First-principles data

DFT-r2SCAN predicts that the sodium mercury selenide Na2HgSe2 (I4/mmm) has a formation energy of -0.9 eV per atom.

DFT-PBEsol predicts that the zirconium titanium silver nitride ZrTi2AgN (P4/mmm) has a formation energy of -0.9 eV per atom.

rev-vdW-DF2 gives a sheet of Ta5Te2 (I4/mmm) (1 layer) (remark: doubtful: it includes the strain energy of another functional's geometry) a formation energy of -0.1 eV per atom.

r²SCAN+D3(BJ) predicts that LaC8 (P6/mmm) has a formation energy of -0.2 eV per atom.

MACE-MPA-0 (machine-learned potential) predicts that intermetallic Np2Pt2In (P4/mbm) has a formation energy of -0.5 eV per atom.

r²SCAN+rVV10 predicts that PbI2 (P3m1) has a formation energy of -1.0 eV per atom. Experiment gives PbI2 (trigonal, P-3m1) a formation enthalpy of -175.5 kJ/mol, or -0.6063 eV/atom (298 K).

DFT-r2SCAN gives Co2FeGe (Pm-3m) a formation energy of -0.1 eV per atom. Experiment gives Co2FeGe (Fm-3m) a formation enthalpy of -46.39 kJ/mol (powder, 298 K, high-temperature direct synthesis calorimetry).

LAK predicts that the magnesium hafnium titanium oxide MgHfTiO5 (Cmc21) (remark: doubtful: it includes the strain energy of another functional's geometry) has a formation energy of -3.5 eV per atom.

DFT-r2SCAN gives the palladium silver oxide Pd4AgO8 (C2/m) (remark: doubtful) a formation energy of -0.4 eV per atom.

r²SCAN+SOC gives intermetallic BaGa4Al3 (P4/mmm) a formation energy of -0.3 eV per atom.

DFT-HSE06 gives BaMgH4 (Cmcm) a formation energy of -0.5 eV per atom.

rev-vdW-DF2 predicts that the tungsten tin sulfide W4SnS10 (Cm) (remark: doubtful: it includes the strain energy of another functional's geometry) has a formation energy of -0.8 eV per atom.

r²SCAN+rVV10 gives intermetallic Zr2NiIr3 (R-3m) (remark: doubtful: it includes the strain energy of another functional's geometry) a formation energy of -0.7 eV per atom.

MACE-MPA-0 (machine-learned potential) gives C2Ge5Si (Pm) (remark: doubtful: it relaxed to a cell whose proportions differ from the given one's by over 8%) a formation energy of 0.4 eV per atom.

MS-B86bl gives Mo5Cr3N8 (P3m1) (remark: doubtful: it includes the strain energy of another functional's geometry) a formation energy of -0.2 eV per atom.

MACE-MPA-0 (machine-learned potential) predicts that the silver bismuth zirconium sulfide Ag3Bi3ZrS8 (R-3m) has a formation energy of -0.5 eV per atom.

DFT (LDA) gives Ba3CaO4 (Pm-3m) a formation energy of -2.8 eV per atom.

DFT-r2SCAN gives Ga2Po2Te2Zn (C2) a formation energy of -0.4 eV per atom.

DFT-PBEsol predicts that BaFLaS2 (P4/nmm) has a formation energy of -2.7 eV per atom.

AM05 gives the scandium uranium cobalt germanide Sc3UCo6Ge2 (P3m1) a formation energy of -0.5 eV per atom.

DFT-r2SCAN predicts that intermetallic ScRhCu2 (I4/mmm) has a formation energy of -0.5 eV per atom.

r²SCAN+D3(BJ) predicts that a nanosheet of tantalum telluride Ta3Te2 (I4/mmm) (1 ML) has a formation energy of -0.2 eV per atom.

r²SCAN-L predicts that intermetallic Sc6CuAuAl4 (I4/mmm) has a formation energy of -0.5 eV per atom.

PET-MAD-S 1.6 (machine-learned potential) predicts that intermetallic Ta6Ru7 (R-3m) has a formation energy of -0.2 eV per atom.

MACE-MPA-0 (machine-learned potential) gives intermetallic Mg4NiCu (P4/mcc) a formation energy of -0.1 eV per atom.

r²SCAN+D3(BJ) predicts that intermetallic CaAg2Zn2 (I4/mmm) (remark: doubtful: it includes the strain energy of another functional's geometry) has a formation energy of -0.2 eV per atom.

r²SCAN+SOC predicts that the lanthanum platinum arsenide LaPtAs (I41md) (remark: doubtful: it includes the strain energy of another functional's geometry) has a formation energy of -1.4 eV per atom.

DFT-PBEsol gives intermetallic Mn3Fe6Co4Ni2 (P-1) (remark: doubtful) a formation energy of 0.0 eV per atom.

vdW-DF-C09 gives CNb2Se2 (P-3m1) a formation energy of -0.9 eV per atom.

PET-MAD-S 1.6 (machine-learned potential) predicts that LuPo2Tl (R-3m) has a formation energy of -0.9 eV per atom.

optB86b-vdW predicts that the tantalum iron phosphide TaFeP (Pnma) (remark: doubtful: it includes the strain energy of another functional's geometry) has a formation energy of -0.9 eV per atom.

PET-OMat-S (machine-learned potential) predicts that the indium bismuth selenide InBiSe2 (R-3m) has a formation energy of -0.4 eV per atom.